According to r2SCAN+rVV10, Ta₅Se₂ (I4/mmm) has an enthalpy of formation of -0.47 eV/atom.
According to r2SCAN+rVV10, against HSE06's band edges, interstitial H in AgMg2InSe4 (Cm) has a depth of the defect's deepest level from the nearer band edge of 0.10 eV, a donor level below the CBM of 0.10 eV, an acceptor transition level relative to the valence band maximum of 1.06 eV and a ΔE_form(H_i, q = +1) at the VBM of 0.68 eV.
At the r2SCAN+D4 level, Ge₂Sb₂S₅ (P3̄m1) shows a volume per atom of 23.2 Å³ per atom.
According to DFT-r2SCAN, Ba2CaTeO6 (Fm-3m) has a volume per atom of 14.9 Å³ per atom.
According to DFT-r2SCAN, Zn₇Cd₈ReSi₁₆P₃₂ (C2) has a computed Eg of 0.40 eV.
According to DFT-r2SCAN, Cd31CoO16Te16 (C2) has an enthalpy of formation of -0.78 eV/atom.
At the DFT-HSE06 level, Sr₉Ge₅ (P6₃/m) shows a computed lowest direct bandgap of 0.35 eV.
According to DFT-r2SCAN, cubic Sn₂K₂O₃ has a volume per atom of 20.9 Å³ per atom. When Sn2K2O3 (R-3m) is measured, the volume is 21.28 Å³/atom (diffraction).
According to r2SCAN, with faces that a learned potential relaxed and DFT didn't, corundum-type Ta₂Mg₄O₉ has an E_f (5 nm NP, from slabs relaxed by MLIP, not DFT) of -2.976 eV/atom.
According to DFT-r2SCAN, GaPt₃Pd₆ (P2₁/m) has a net spin moment of 0.00 μB per atom.
According to DFT-HSE06, half-Heusler SnPdTi has a net spin moment of 0.00 μB per atom.
At the r2SCAN+rVV10 level, Ag2SiS3 (P21/c) shows an enthalpy of formation of -0.46 eV/atom.